According to rev-vdW-DF2, orthorhombic PtSn4 (space group Ccce, #68) (+0.5% biaxial strain in the (001) plane) has a volume of 24.3 Å³ per atom. Measurements on unstrained PtSn4 (Ccce) find a volume of 23.39 Å³/atom (diffraction).

According to PBE+D3(BJ), hexagonal NbWMo2S8 (space group P-6m2, #187) has a volume of 17.6 Å³ per atom.

At the CHGNet 0.3.0+D3(BJ) (machine-learned potential) level, ScIn2GaN4 (space group Cmmm) shows a volume of 11.6 Å³ per atom.

According to WC, Sc2GeSiO7 (space group Cm) has a volume of 11.9 Å³ per atom.

According to DFT-PBEsol, tetragonal ZrMnC (space group I-4m2, #119) has a volume of 13.2 Å³ per atom.

According to DFT (r2SCAN), trigonal TiMoAlC (space group P-3m1, #164) (at 2 GPa) has a volume of 13.3 Å³ per atom.

At the DFT-PBEsol level, rhombohedral YAuO3 (space group R32, #155) shows a volume of 13.7 Å³ per atom.

According to EAM (force field), tetragonal FeNi2 (space group I4/mmm, #139) (+0.8% biaxial strain in the (001) plane) has a volume of 10.5 Å³ per atom.